We ran PBEsol on the (010) facet of Ag₃O₄ [P2₁/c] (film 4.6 angstroms in thickness) and found that its density of states within about 0.2 eV of the Fermi level is 0.864 states/eV per atom.
When a neutral vacancy on the oxygen sublattice (VO) (site 3 of 8) in SiO₂ [P1] (24-atom supercell, O-rich conditions) is calculated with r²SCAN (remark: doubtful: it includes the strain energy of another functional's geometry), the formation energy is 6.08 eV.
We ran PBEsol on the (010) facet of TiMoP₂ [Imm2] (film 4.9 angstroms in thickness) and found that its surface energy is 2.75 J/m2.
When the (11-20) facet of In₃GaN₃As [P3m1] (film 7.1 angstroms in thickness) is calculated with PBEsol, the electron affinity is 4.50 eV.
We ran LDA on the (0001) surface of beta-Sn3N4 [P63/m] (8.6 Å film) (remark: doubtful: it includes the strain energy of another functional's geometry) and found that its surface energy is 1.83 J/m2.
When the (0001) facet of Au₂Ag [P-3m1] (film 14.1 angstroms in thickness) is calculated with PBEsol+D3(BJ), the surface energy is 1.63 J/m2.
We ran PBE on BiCrO3 [R32] and found that its lattice constant a is 5.654 Å, its lattice constant c is 14.30 Å, its density is 7.775 g/cm³, its mean distance to the nearest neighbour is 2.100 Å and its mean distance from Bi to its 6 nearest neighbours is 2.392 Å. Experimentally, BiCrO3 (perovskite, C2/c) has a density of 8.715 g/cm³ (from unit-cell volume).
We ran PBEsol on a molybdenum-for-tantalum substitution (MoTa) (next to 3 C) in Ta₄CN [P-3m1] (1 out of 16) and found that its density of states within about 0.4 eV of the Fermi level is 0.368 states/eV per atom.
When the (101) facet of rutile TiO₂ (film 9.9 angstroms in thickness) is calculated with AM05, the ionization energy is 6.53 eV. In experiments on TiO2 (P42/mnm), the ionisation energy is 8 eV ((110) face).
We ran PW91 on ordered MnSb₀.₂₅As₀.₇₅ [P-6m2] and found that its net magnetic moment is 1.45 μB/atom.
When TiSn₃O₈ [P3m1] is calculated with PBEsol, the density is 2.666 g/cm³, the mean distance to the nearest neighbour is 1.862 Å, the lattice constant a is 6.167 Å, the lattice constant c is 10.06 Å and the mean distance from Sn to its 4 nearest neighbours is 1.917 Å.
We ran r2SCAN+D3(BJ) on a sheet of BiSbI6 [R3] (2 layers) and found that its electron affinity is 3.87 eV.
We ran LDA on W3MoS4Te4 [Pm] (remark: doubtful: it includes the strain energy of another functional's geometry) and found that its formation energy is -0.56 eV/atom.
We ran PBE on a neutral Ag vacancy in CoAgAs4 [P21/c] (24-atom cell) and found that its density of states within about 0.4 eV of the Fermi level is 0.385 states/eV per atom.
We ran PBEsol on the (10-10) facet of HfN [P6₃/mmc] (film 8.1 angstroms in thickness) and found that its work function is 3.86 eV. In experiments on HfN (Fm-3m), the work function is 3.7 eV.
We ran r2SCAN+rVV10 on a sheet of SnSiS2Te2 [Pm] (2 layers) (remark: doubtful) and found that its work function is 5.26 eV.
We ran PBEsol on a neutral vacancy on the cadmium sublattice (VCd) (site 3 of 6) in ordered CdS₀.₅Se₀.₅ [P3m1] (36-atom cell, μ_i = μ_i(pure element)) and found that its formation energy is 3.44 eV.
We ran r2SCAN+D3(BJ) on a 2D form of WSeS [C2/m] (layer count 4) and found that its electron affinity is 3.89 eV.
When a 2D form of Hf₂ZrSe₃S₃ is calculated with HSE06@PBE, the electron affinity is 4.69 eV.
When a neutral vacancy on the antimony sublattice (VSb) in dyscrasite (Ag₃Sb) [Pmm2] (32-atom supercell, Sb-rich conditions) is calculated with PBE, the formation energy is 0.26 eV.
When a 2D form of 2H-WS₂ (layer count 4) is calculated with HSE06@PBE, the calculated smallest direct gap is 2.344 eV. In the lab, bulk WS2 (P63/mmc) shows a smallest direct gap of 1.98 eV (300 K, A exciton transition energy, exciton binding not added).
We ran LDA on FeCo [Pm-3m] and found that its largest spin moment on one atom is 2.609 μB. Experiment gives FeCo (Pm-3m) an ordered moment of 2.9 μB (for Fe, ordered alloy, neutron diffraction and magnetometer).
When the neutral zirconium self-interstitial (Zrᵢ) in HfZrN₂Cl₂ [R3m] (supercell of 24 atoms) is calculated with PBE+D3(BJ), the largest shift of a host atom is 0.150 Å.
When La₂CoNi₇Zn₂ [P-6m2] is calculated with PET-OMat-S (machine-learned potential), the bulk modulus is 122 GPa.